{"compound": "α-quartz-type carbon dioxide", "method": "DFT-PBEsol", "volume [Å³ per atom]": 7.2, "measured": "CO2 (Pa-3): volume = 14.82 Å³/atom (150 K, diffraction)"}
{"compound": "SnBa₂", "space_group": "Pnma", "method": "MACE-MPA-0 (machine-learned potential)", "volume [Å³ per atom]": 43.4}
{"compound": "K4HgAs2", "space_group": "R-3m", "method": "DFT-PBEsol", "volume [Å³ per atom]": 37.3, "measured": "volume = 37.93 Å³/atom (diffraction)"}
{"compound": "GaAlPN", "space_group": "Pm", "method": "MACE-MPA-0 (machine-learned potential)", "volume [Å³ per atom]": 15.3}
{"compound": "KLiHfN2", "space_group": "P-4m2", "method": "DFT-PBE", "volume [Å³ per atom]": 17.5}
{"compound": "Ruddlesden-Popper ZrSr₂O₄", "space_group": "I4/mmm", "system": "uniaxial strain ∥ [001]: -2.4%", "method": "WC", "volume [Å³ per atom]": 15.1}
{"compound": "Cd2TeS", "space_group": "P-4m2", "method": "PET-OMAD-S+D3(BJ) (machine-learned potential)", "volume [Å³ per atom]": 28.2}
{"compound": "NiPd₂PtGe₄", "space_group": "Pm", "system": "uniaxial strain ∥ [100]: -1%", "method": "DFT-PBE", "volume [Å³ per atom]": 16.0}
{"compound": "InGaSTe", "space_group": "Pm", "method": "DFT-PBE", "volume [Å³ per atom]": 31.1}
{"compound": "SnPbBa₂O₆", "space_group": "P4/mmm", "method": "DFT-PBEsol", "volume [Å³ per atom]": 15.0}
{"compound": "Al₇Ag₃Co₄", "space_group": "P3m1", "method": "EAM (force field)", "remark": "doubtful: it relaxed to a cell whose proportions differ from the given one's by over 8%", "volume [Å³ per atom]": 15.1}
{"compound": "InCo₄Ge₃", "space_group": "R3", "method": "DFT-PBEsol", "volume [Å³ per atom]": 12.7}
{"compound": "hexagonal NiSe", "space_group": "P63/mmc", "method": "SCAN", "volume [Å³ per atom]": 15.0, "measured": "volume = 15.51 Å³/atom (diffraction)"}
{"compound": "NbTa₂TiC₄", "space_group": "P2/m", "system": "uniaxial strain ∥ [010]: +0.8%", "method": "DFT-PBE", "volume [Å³ per atom]": 11.1}
{"compound": "ordered W₀.₅Mo₁.₅N", "space_group": "P4̄m2", "system": "ordered P4̄m2 structure with 33% unlike-atom pairs", "method": "DFT-r2SCAN", "volume [Å³ per atom]": 12.0}
{"compound": "Ni₂Sc", "space_group": "Fd3̄m", "method": "DFT-PBEsol", "volume [Å³ per atom]": 13.2, "measured": "volume = 13.72 Å³/atom (diffraction)"}